DFT results

O<sub>6</sub>SnSr<sub>2</sub>Ti in P4/mmm by GGA-PBE => mean atomic volume 13.1 Å^3/atom
tetragonal calcium titanium oxide in I4/mcm, (001) in-plane biaxial strain of +2%, no out-of-plane cell relaxation by GGA-PBE => strain energy 9.831 meV atom⁻¹, average in-plane normal stress (+ tensile, − compressive) 6.716 GPa
half-Heusler BiFeNb in F-43m by GGA-PBEsol (remark: without LO-TO splitting) => highest optical phonon frequency at Γ 250 cm^-1
diamond-cubic germanium by DFT-LDA => mean atomic volume 22.3 Å^3/atom; vs observed: volume 22.64 Å³/atom (298 K, diffraction)
CaCo<sub>10</sub>Ti in P6/mmm, (0001) in-plane biaxial strain of -4.5%, no out-of-plane cell relaxation by GGA-PBEsol (remark: doubtful) => average DOS within approximately ±0.4 eV of the Fermi level 1.384 states/eV per atom, spin polarization near the Fermi level -54.33 %, largest on-site spin moment 1.479 μ_B
AlB<sub>4</sub>GaN<sub>6</sub> in Pm, biaxially strained by -1% in the (001) plane by r²SCAN => longest N–neighbour distance in the first coordination sphere 1.671 Å, out-of-plane strain normal to (001) 0.264 %
As<sub>4</sub>CaCo<sub>4</sub>Sr in C2/m by SevenNet-0 (machine-learned potential) => ΔE<sub>f</sub> -0.63 eV atom⁻¹
AsBiF<sub>12</sub>Li<sub>2</sub> in P-1, uniaxial ε_[001] = +1%, ε<sub>⊥</sub> = 0 by vdW-DF => CBM effective mass 2.04 m_e
Be<sub>2</sub>PtRu in P4/mmm, at a pressure of 6 GPa by GGA-PBE => calculated band gap E<sub>g</sub> 0.00 eV
GdMnIn4 in Cmcm by PBE+U => ΔE<sub>f</sub> -0.14 eV atom⁻¹
Al<sub>5</sub>As<sub>4</sub>GaSb<sub>2</sub> in P1, biaxially strained by -2% in the (100) plane by PBE0@PBE => calculated band gap E<sub>g</sub> 2.05 eV
BaO<sub>6</sub>Ru<sub>2</sub>Sr in Fm-3m, at a pressure of 8 GPa by r²SCAN (remark: doubtful) => average DOS within approximately ±0.2 eV of the Fermi level 0.267 states/eV per atom
O<sub>8</sub>Si<sub>3</sub>Zr in P2/m by GGA-PBE => polycrystalline shear modulus in the Voigt-Reuss-Hill approximation 152.3 GPa, VRH Young's modulus 379.1 GPa, Poisson's ratio ν<sub>H</sub> in the Hill approximation 0.245, polycrystalline P-wave velocity 9.951 km/s, transverse wave speed c<sub>T</sub> in a polycrystalline solid 5.787 km/s
rock-salt silver(I) bromide in Fm-3m by PBE+D3(BJ) => mean atomic volume 23.6 Å^3/atom; vs observed: volume 24.04 Å³/atom (diffraction)
N<sub>3</sub>Nb<sub>2</sub>V in C2/m by r²SCAN => average DOS within approximately ±0.4 eV of the Fermi level 0.256 states/eV per atom
elemental antimony in R-3m by PBE+D3(BJ) => density ρ 7.050 g/cm³, mean nearest-neighbour distance 3.061 Å, length of lattice vector a 4.322 Å, c 5.320 Å, shortest interatomic distance involving Sb 3.061 Å; vs observed: Sb (α, R-3m): density 6.68 g/cm³